DFT results

## GaInSb2 (P3m1)
DFT (PBE) results
enthalpy of formation: -0.12 eV atom⁻¹

## Al3GaP4 (P-43m)
DFT (PBE) results
mean atomic volume: 20.8 A^3/atom

## KFeTe2 (#15), Cd(Fe), doped at 1 in 8, biaxially strained by +3% in the (010) plane
DFT (r2SCAN) results
remark: doubtful: the moment doesn't fit the electron count, so bands are partly filled on this k-mesh
net spin magnetization integrated over the cell: 4.587 μB
maximum atom-resolved spin moment: 3.383 μB

## cubic perovskite SrCrO3 (#221), neutral V(O), 40 atoms/cell
DFT (PBE) results
remark: doubtful
electronic DOS in a window of about ±0.4 eV centered on the Fermi energy: 0.519 states/eV per atom

## 3R-MoTe2 (#160), two-dimensional (2D) nanosheet, 1L
DFT-LDA results
cleaving energy: 0.24 J/m2

## HfWO5 (Pm)
revPBE results
enthalpy of formation: -2.60 eV atom⁻¹

## Ge3Si3N8 (R-3m)
mBJ results
calculated maximum gap around the Fermi energy: 3.197 eV
calculated highest occupied to lowest unoccupied eigenvalue gap: 3.197 eV

## rutile TiO2 (#136), (100) slab, 6.9 Å slab
DFT (PBE) results
ionization potential (IP): 7.77 eV
experiment: TiO2 (P42/mnm): ionisation energy = 8.2 eV ((110) face)